First-principles data

We ran SCAN on GaAl$_4$P$_5$ [I$\bar{4}$m2, no. 119] (on the lattice of GaAl4As5) (remark: doubtful) and found that its average electron effective mass is 0.29 m₀.
We ran DFT (r2SCAN) on NiPd5 [C2/m] and found that its atomic volume is 14 Å³/atom.
When Ag$_3$CuRu$_2$ [Amm2, no. 38] (+1.5% biaxial strain in the (001) plane) is calculated with PBEsol+DMFT, the long-time d-shell moment in the paramagnet (maximum over sites) is 0.920 μB, the largest equal-time local magnetic moment of any d shell is 1.762 μB and the effective mass enhancement is 1.902.
When Nd2MnIr2 [C2/m] is calculated with DFT (PBEsol), the average distance from the Nd site to its 15 nearest neighbors is 3.260 angstrom.
When KBe$_4$As$_3$ [P4/mmm, no. 123] is calculated with DFT (LDA), the calculated E$_g$^dir is 0.789 eV.
We ran hybrid DFT (HSE06) on Ga3Al5P7As [R3m] (-1.5% biaxial strain in the (0001) plane) and found that its calculated E$_g$^dir is 2.883 eV, its strain energy per atom is 6.562 meV per atom and its mean in-plane stress (negative in compression) is -3.132 GPa.
We ran hybrid DFT (HSE06) on RuTi3Al4 [P4/mmm] and found that its DOS within ~0.2 eV of E$_F$ is 0.438 states/eV per atom, its G$_{VRH}$ is 74.93 GPa, its aggregate Young's modulus Y (VRH) is 190.9 GPa, its elastic stiffness coefficient c$_{11}$ is 223.9 GPa, its elastic stiffness coefficient c$_{12}$ is 97.35 GPa and its elastic stiffness coefficient c$_{13}$ is 116.6 GPa.
We ran hybrid DFT (HSE06) on BaIrPtO$_6$ [P312, no. 149] (+1% biaxial strain in the (0001) plane, other dimensions held) and found that its net magnetic moment μ is 0.3 μB/atom.
We ran HSE12s on La2AlGaO6 [R-3] and found that its calculated bandgap is 6.1 eV.
We ran r²SCAN+rVV10 on Hf$_4$SiC$_5$ [R3m, no. 160] and found that its enthalpy of formation is 0.2 eV/atom.
We ran MACE-MPA-0+D3(BJ) (machine-learned potential) on C$_{14}$H$_{10}$Cl$_4$FeO$_2$S$_7$ [P$\bar{1}$, no. 2] (at 4 GPa) and found that its minimum optical phonon frequency ω$_{min}$ at the Γ point (imaginary modes negative) is 40.95 cm^-1.
When Pb$_5$STe$_4$ [Imm2, no. 44] is calculated with vdW-DF3-opt1 (remark: doubtful: it includes the strain energy of another functional's geometry), the enthalpy of formation is -0.4 eV/atom.
When ScInS$_2$ [R3m, no. 160] (at 1 GPa) is calculated with DFT (r2SCAN), the calculated bandgap is 0.4 eV.
When La$_4$Zn$_4$Al$_3$In [Pm, no. 6] (-2.25% uniaxial strain along [100], other dimensions held) is calculated with rev-vdW-DF2, the calculated bandgap is 0.0 eV.
We ran B1WC on NiCu$_2$Mn$_2$O$_6$ [R3, no. 146] and found that its calculated bandgap is 1.5 eV.
When InGaCl6 [C2] is calculated with DFT (r2SCAN) (remark: doubtful: it includes the strain energy of another functional's geometry), the enthalpy of formation is -1.3 eV/atom.
We ran DFT (r2SCAN) on Hg$_2$SiTe$_4$ [Aem2, no. 39] (remark: doubtful: it includes the strain energy of another functional's geometry) and found that its energy relative to the ordered I$\bar{4}$ structure is 65.78 meV per atom.
When Ti$_4$Ge$_3$O [Cmmm, no. 65] is calculated with PBEsol+U, the atomic volume is 16 Å³/atom.
In the lab, unstrained Ta2Si (C16, I4/mcm) shows a density of 13.5 g/cm³ (calculated from lattice constants). In the lab, unstrained Ta2Si (CuAl2 type, I4/mcm) shows a = 6.157, c = 5.04 Å. We ran DFT (r2SCAN) on Ta$_2$Si [I4/mcm, no. 140] (-0.8% uniaxial strain along [100]) and found that its cell length c is 5.055 angstrom, its calculated density is 13.52 g/cm³, its mean distance to the closest neighbouring atom is 2.593 angstrom, its shortest Ta–neighbor distance in the first coordination shell is 2.626 angstrom, its longest Ta bond length in the first coordination shell is 3.275 angstrom and its average lateral strain is 0.265 %.
We ran hybrid DFT (HSE06) on YRh2P2 [P4/nmm] (remark: doubtful: it includes the strain energy of another functional's geometry) and found that its enthalpy of formation is -1.3 eV/atom.
Experiment gives PbFe4As10O22 (P-1) a = 10.41, b = 11.95, c = 9.86 Å (X-ray diffraction, on the paper's own axes) and a density of 4.4 g/cm³ (ludlockite, measured specific gravity). We ran r²SCAN+rVV10 on ludlockite PbFe$_4$As$_{10}$O$_{22}$ (remark: not the ground state) and found that its lattice constant a is 9.818 angstrom, its length of lattice vector b is 10.35 angstrom, its cell length c is 11.88 angstrom, its calculated density is 4.687 g/cm³, its mean distance to the closest neighbouring atom is 1.818 angstrom and its shortest Pb–neighbor distance in the first coordination shell is 2.520 angstrom.
We ran SCAN on TiIr [Pmma, no. 51] and found that its enthalpy of formation is -1.1 eV/atom.
We ran PET-OMat-S (machine-learned potential) on NiPt$_6$In [P4/mmm, no. 123] (remark: without LO-TO splitting) and found that its highest Γ-point phonon frequency is 188 cm^-1.
When CaAuLi3 [I4mm] is calculated with DFT (PBEsol), the elastic stiffness coefficient c$_{33}$ is 26.53 GPa, the elastic stiffness coefficient c$_{44}$ is 9.55 GPa, the VRH Poisson's ratio is 0.301, the polycrystalline longitudinal sound velocity is 3.052 km/s, the aggregate shear-wave velocity V$_S$ is 1.630 km/s and the elastic-constant Debye temperature T$_D$ is 193.0 K.